Computed values

Within DFT-PBEsol, trigonal SnPbSSe (space group P3m1) (2/2 SL) (remark: doubtful) is found to have a near-Fermi-level density of states (DOS, window half-width ≈ 0.4 eV) of 0.121 states/eV per atom.

Within DFT-PBEsol, monoclinic Pt3PdSi4 (platinum palladium silicide) (space group Pm) is found to have an average distance between Si and its 8 nearest neighbours of 2.594 angstrom.

Within DFT-PBEsol, monoclinic In4AsPSb2 (space group Pc) (2/2 SL) is found to have a volume per atom of 30.6 Å3/atom.

Within DFT (LDA), tetragonal PtPdSi (platinum palladium silicide) (space group I-4m2) is found to have a near-Fermi-level density of states (DOS, window half-width ≈ 0.4 eV) of 0.407 states/eV per atom.

Within TPSS, Sb3AlAs2P2 (space group Pm) (2 + 2 superlattice) is found to have a near-Fermi-level density of states (DOS, window half-width ≈ 0.4 eV) of 0.235 states/eV per atom.

Within mBJ, monoclinic SbAsSSeI2 (space group P21) (2/2 SL) is found to have an electron band mass of 0.37 m0.

Within PET-OMat-S (machine-learned potential), fcc Ag is found to have a volume per atom of 17.9 Å3/atom. Experimentally, Ag (Fm-3m) has a volume of 16.87 Å³/atom (diffraction).

Within PBEsol+D3(BJ)+SOC, trigonal MgHgTe2 (magnesium mercury telluride) (space group P3m1) (remark: doubtful: it includes the strain energy of another functional's geometry) is found to have an E_f of -0.38 eV per atom.

VGeO4 (space group Cmmm) (1 + 1 superlattice) was studied in DFT-PBE (remark: doubtful), where its near-Fermi-level density of states (DOS, window half-width ≈ 0.4 eV) equals 0.381 states/eV per atom and its spin polarisation of the electronic states near the Fermi level equals 87.01 %.

monoclinic MoReS2TeSe (space group Pm) (1/1 SL) was studied in DFT (LDA), where its calculated energy gap equals 0.00 eV.

Within DFT-PBEsol, an isolated sheet of GaSe (gallium selenide) (double layer, 180° relative rotation, Se facing a hollow of the other layer) is found to have a calculated energy gap of 1.39 eV.

In3NAs2 (space group Imm2) was studied in DFT (LDA), where its volume per atom equals 22.4 Å3/atom.

An isolated sheet of PtSe2 (platinum selenide) (untwisted bilayer, Se over a subsurface Se site of the other layer) was studied in PBE+D3(BJ), where its IP equals 4.80 eV.

tetragonal PbSnSTe (space group P4/mmm) was studied in PET-MAD-S 1.6 (machine-learned potential), where its modulus of rigidity (Hill average) equals 22.56 GPa, its Young's modulus E in the Hill approximation equals 58.22 GPa, its C11 equals 74.90 GPa, its C12 equals 50.85 GPa, its C13 equals 11.54 GPa and its C33 equals 119.0 GPa.

hexagonal Ta4Nb2C3N3 (space group P-62m) (2/2 SL) was studied in DFT-PBE, where its near-Fermi-level density of states (DOS, window half-width ≈ 0.4 eV) equals 0.482 states/eV per atom.

orthorhombic CuCo2Ge2 (copper cobalt germanide) (space group Pmma) was studied in DFT-PBE (remark: doubtful: the result may have an error that comes from the set-up or the analysis), where its average distance between Co and its 10 nearest neighbours equals 2.489 angstrom.